Computed values

Crystal	Space group	Case	Method	Remark	Result	measured
SnSi$_{2}$Ge$_{3}$	No. 44	-	r2SCAN meta-GGA	-	a-axis length 4.046 Å; b-axis lattice constant 12.14 Å; lattice parameter c 5.736 Å; mass per unit volume 4.631 g/cm3; average nearest-neighbor distance 2.432 Å; shortest Sn–neighbor distance in the first coordination shell 2.597 Å	-
ordered Zr$_{0.5}$Ti$_{0.5}$Si	No. 47	at p = 2 GPa	DFT (PBEsol)	-	a-axis length 3.750 Å; b-axis lattice constant 3.850 Å; lattice parameter c 4.317 Å; mass per unit volume 5.202 g/cm3; average nearest-neighbor distance 2.687 Å; shortest Zr–neighbor distance in the first coordination shell 2.687 Å	-
Eu$_{2}$ZnO$_{3}$	No. 15	-	PBE+U	-	a-axis length 5.762 Å; b-axis lattice constant 10.97 Å; lattice parameter c 11.92 Å; angle β between the conventional lattice vectors a and c 93.80 °	-
Cr$_{3}$Fe$_{3}$Ni$_{2}$C$_{2}$	No. 115	-	DFT (PBEsol)	doubtful	a-axis length 3.726 Å; lattice parameter c 7.472 Å; mass per unit volume 7.441 g/cm3; average nearest-neighbor distance 2.011 Å; shortest Ni–neighbor distance in the first coordination shell 2.590 Å; maximum first-shell bond length around nickel 2.687 Å	-
Mn$_{3}$FeNi$_{4}$	No. 123	under biaxial strain of -2% in the (001) plane	DFT (PBEsol)	-	a-axis length 2.644 Å; lattice parameter c 13.16 Å; mass per unit volume 8.225 g/cm3; average nearest-neighbor distance 2.486 Å; shortest Ni–neighbor distance in the first coordination shell 2.472 Å; maximum first-shell bond length around nickel 2.644 Å	-
Ca$_{2}$ScVO$_{6}$	No. 87	under biaxial strain of -1% in the (001) plane	DFT (PBE)	-	a-axis length 5.391 Å; lattice parameter c 7.950 Å; mass per unit volume 3.911 g/cm3; average nearest-neighbor distance 2.011 Å; shortest O–neighbor distance in the first coordination shell 1.873 Å; maximum first-shell bond length around oxygen 2.073 Å	-
CaMg$_{2}$Bi$_{2}$	No. 164	-	DFT (PBE)	-	a-axis length 4.787 Å; lattice parameter c 7.726 Å; mass per unit volume 5.487 g/cm3; average nearest-neighbor distance 3.023 Å	a = 4.724, c = 7.651 Å (173 K, diffraction), density 5.8 g/cm³ (Al2CaSi2 type, direct density measurement)
NbWTi₂O₈	Pm	under biaxial strain of +3.6% in the (100) plane	DFT (PBEsol)	-	a-axis length 4.536 Å; b-axis lattice constant 2.995 Å; lattice parameter c 9.842 Å; mass per unit volume 6.215 g/cm3; average nearest-neighbor distance 1.970 Å; shortest O–neighbor distance in the first coordination shell 1.925 Å	-